DFT (PBE) run on tetragonal rutile SnO₂ finished: average distance from each atom to its closest neighbor = 2.093 angstrom, lattice constant a = 4.833 angstrom, lattice constant c = 3.247 angstrom, Sn-site bond length averaged over the 6 nearest neighbours = 2.094 angstrom; vs observed: a = 4.737, c = 3.186 Å (rutile, diffraction)